Simulation summary

- monoclinic CuMoO4 (P2/c): DFT-PBEsol calculated E_gap 0.00 eV
- orthorhombic SiP: r2SCAN+D3(BJ) calculated E_gap 1.40 eV; vs observed: band gap 1.71 eV
- monoclinic C5H5NO3S (P2_1/c), P = 1.5 GPa: HSE03 calculated E_gap 4.03 eV
- chalcopyrite CuAlSe2, (100)-plane biaxial strain: +1.5%: DD-r2SCANH calculated E_gap 2.29 eV; vs observed: unstrained CuAlSe2 (I-42d): band gap 2.6 eV
- TlSe-type InGaSe2 (I4/mcm), at 0.5 GPa: DFT (LDA) calculated E_gap 0.00 eV
- tetragonal RbClF (I4/mmm): DFT-HSE06 calculated E_gap 4.75 eV
- Sn6Se5Te (P-3m1): MS2 calculated E_gap 0.00 eV
- monoclinic CdHgZn2Te4 (Pm), +2.4% biaxial strain parallel to (001), zero out-of-plane strain: r2SCANh calculated E_gap 1.07 eV